First-principles data

1. Ga3BAs4 (P3m1): PBEsol mean atomic volume 20.4 Å^3/atom
2. PbCdSTe (R3m): LDA mean atomic volume 32.8 Å^3/atom
3. CaGe4LaRu4 (P4/mmm, no. 123): HSE06 mean atomic volume 18.3 Å^3/atom
4. anti-NiAs-type niobium mononitride, +1.5% uniaxial strain parallel to [11-20]: optB88-vdW mean atomic volume 11.0 Å^3/atom; vs experiment: unstrained NbN (P63/mmc): volume 10.55 Å³/atom (diffraction)